Simulation summary

1. C₂H₅N₇O₄ (space group P2₁/c, #14), under 0.5 GPa pressure: HSE06+D3(BJ) volume 9.3 Å³/atom [experiment: C2H5N7O4 (P21/c) at ambient pressure: volume 9.37 Å³/atom (153 K, diffraction)]
2. Pd₄InSn₂Sb (space group Pmm2, #25), with the lattice vectors of Ni₄InSn₂Sb: r2SCAN bulk modulus 239 GPa
3. ordered Ta₀.₅Nb₀.₅ (space group P4/nmm, #129): r²SCAN+SOC density of states within about 0.4 eV of the Fermi level 1.319 states/eV per atom, energy relative to the Fd-3m order -10.52 meV/atom
4. CsGeBiI6 (space group P312): PBEsol volume 49.2 Å³/atom
5. AgCuPS4 (space group I-4), +1.5% biaxial strain in the (001) plane, other dimensions held: r2SCAN energy relative to the unstrained cell 2.583 meV/atom, mean in-plane stress, positive in tension 1.379 GPa
6. Ti4Pt7Ge6 (space group Im-3m), at 2.5 GPa: r2SCAN lattice constant a 8.127 Å, density 12.33 g/cm³, mean distance to the nearest neighbour 2.615 Å, mean distance from the Ti site to its 12 nearest neighbours 2.894 Å
7. Nb3CrAl2C2 (space group P3m1): AM05 calculated band gap 0.00 eV
8. C12H4P2Se2 (space group P-1): HSE06+D3(BJ) calculated smallest direct gap 1.267 eV
9. Co₃CuInBi (space group P3m1, #156): PET-OMat-S (machine-learned potential) formation energy 0.33 eV/atom
10. Mg₃Y₄Co₂ (space group P2/m, #10): SevenNet-0 (machine-learned potential) lowest optical phonon at the zone centre (negative if imaginary) 69.94 cm⁻¹
11. Y₆Ga₂N (space group Fm3̄m, #225): MACE-MPA-0 (machine-learned potential) (remark: without LO-TO splitting) highest zone-center phonon 346 cm-1
12. C₇H₄Cl₂O (space group P2₁, #4), ε_biax = +3% in the (001) plane: rVV10 (remark: doubtful: the result may have an error that comes from the set-up or the analysis) electron effective mass 3.96 m_e
13. TaMoN (space group P4/nmm, #129), under 3 GPa pressure: r2SCAN change in volume -0.922 %
14. Co₇Ag (space group Fm3̄m, #225): r2SCAN density of states within about 0.2 eV of the Fermi level 0.931 states/eV per atom, spin polarisation near the Fermi level -68.01 %, largest spin moment on one atom 1.970 μB
15. rhombohedral cadmium titanate, under 6 GPa pressure: PBEsol volume 11.3 Å³/atom [experiment: CdTiO3 (R-3) at ambient pressure: volume 11.85 Å³/atom (diffraction)]
16. NbWIrCu (space group Pmm2, #25): MS2 (remark: doubtful: it includes the strain energy of another functional's geometry) formation energy -0.11 eV/atom
17. UCu₂ (space group Cmcm, #63): rVV10 magnetic moment 0.80 μB/atom
18. ordered WS₁.₅Se₀.₅ (space group R3m, #160), R3m configuration, 5% heteroatomic pairs: HSE06+D3(BJ) (remark: doubtful: it includes the strain energy of another functional's geometry) energy relative to the R3m order with 20% unlike pairs 0.103 meV/atom
19. Ni₅Au₂Sb (space group I4/mmm, #139): PBEsol formation energy -0.06 eV/atom
20. Sr₂NbN₃ (space group C2/c, #15): r²SCAN-L calculated smallest direct gap 2.564 eV
21. ZrPt₂SSe₅ (space group Cm, #8): HSE06+D3 calculated band gap 1.11 eV
22. BaNiO₂ (space group Cmcm, #63), ε_biax = +2.4% in the (100) plane: r²SCAN50 calculated smallest direct gap 6.679 eV
23. Ir₂Cu₃Al₃ (space group P3m1, #156), ε_biax = +1.5% in the (0001) plane: PET-OMAD-S (machine-learned potential) energy relative to the unstrained cell 5.682 meV/atom, mean in-plane stress, positive in tension 4.414 GPa
24. Cs₂SiS₃ (space group C2/m, #12), +3% strain applied along the [100] axis: r²SCAN+rVV10 calculated band gap 3.33 eV
25. B2NP, sheet: PBEsol ionization potential 5.52 eV
26. HfTi₃C₃Si (space group R3m, #160), +0.5% strain applied along the [0001] axis: SOGGA density of states within about 0.2 eV of the Fermi level 0.299 states/eV per atom
27. BAl₆N₆Sb (space group R3m, #160): PBEsol formation energy -1.04 eV/atom
28. K2InYI6 (space group R3): PET-OMAD-S (machine-learned potential) elastic constant C44 5.89 GPa, Poisson's ratio (Hill average) 0.361, longitudinal speed of sound in a polycrystal 2.089 km/s, transverse speed of sound in a polycrystal 0.973 km/s, elastic Debye temperature 91.98 K
29. C₂H₈N₂ (space group P2₁/c, #14), under 3 GPa pressure: r²SCAN+D3(BJ) (remark: doubtful) hole mass (harmonic mean over directions) 1.045 m_e
30. Fe4Ti3Si (space group Im-3m): MACE-MPA-0 (machine-learned potential) bulk modulus 203 GPa
31. NiAuCuIn (space group P4₂/mmc, #131): RPA@r²SCAN energy relative to the F-43m order 2.687 meV/atom
32. BaSi2 (space group P4332), +2.4% biaxial strain in the (001) plane: PBEsol energy relative to the unstrained cell 7.908 meV/atom, mean in-plane stress, positive in tension 2.101 GPa